DFT results

## rhombohedral BePbSSe (space group R3m)
PBEsol results
calculated direct band gap: 1.873 eV

## zinc-blende BP, +1% uniaxial deformation along [110]
GFN1-xTB (tight binding) results
E(ε) − E(0): 1.208 meV atom⁻¹
σ (uniaxial, tension positive): 3.202 GPa

## monoclinic BaSr₂CaS₄ (space group P2/m)
r2SCAN results
calculated band-gap energy: 2.73 eV

## CsRbHCl (space group R3m)
WC results
remark: doubtful
harmonic mean of the directional hole effective masses: 5.060 m0

## GaAlBi2 (space group I-42d)
LDA results
remark: doubtful: it includes the strain energy of another functional's geometry
enthalpy of formation: 0.05 eV/atom

## cubic IrPt₃Sn₈ (space group Pm-3m)
HSE06 results
calculated band-gap energy: 0.00 eV

## monoclinic SrRu₂S₄O₂ (space group C2), under biaxial strain of +2% in the (001) plane
r2SCAN results
lattice parameter a: 5.957 Å
length of lattice vector b: 10.39 Å
c lattice constant: 5.598 Å
mass per unit volume: 4.324 g cm⁻³
⟨dNN⟩: 2.171 Å
minimum first-shell distance around Sr: 2.477 Å

## cubic TiPdAuIn (space group F-43m)
BEEF-vdW results
average DOS within approximately ±0.2 eV of the Fermi level: 0.642 states/eV per atom
mean carrier speed at the Fermi energy: 3.885 10⁵ m/s

## CdHgZn2Se4 (space group R3m)
SevenNet-0 (machine-learned potential) results
c44: 12.23 GPa
Poisson's ratio (Voigt–Reuss–Hill average): 0.363
polycrystalline longitudinal elastic wave velocity vl: 3.387 km s⁻¹
polycrystalline transverse sound velocity: 1.572 km s⁻¹
Debye characteristic temperature from elastic data: 176.0 K

## tetragonal PtNiSi (space group P4/nmm)
PBEsol results
lowest q = 0 optical phonon frequency ν_opt (minus sign if imaginary): 98.05 cm-1
ρab (phonon-limited, 300 K): 9.395 micro-ohm cm
300 K lattice-scattering resistivity along c: 11.98 micro-ohm cm
EPC constant λ: 0.110
electronic mean free path at T = 300 K: 29.68 nm
observed: PtNiSi (P-62m): resistivity = 273 μΩ cm (polycrystal, 300 K, four-probe)

## RbK2ScCl6 (space group R-3)
PBEsol results
remark: without LO-TO splitting
ω_max(Γ): 281 cm-1

## orthorhombic Pb₂CdS₃ (space group Immm), under biaxial strain of +3% in the (001) plane
PET-MAD-S 1.6 (machine-learned potential) results
lowest q = 0 optical phonon frequency ν_opt (minus sign if imaginary): -69.44 cm-1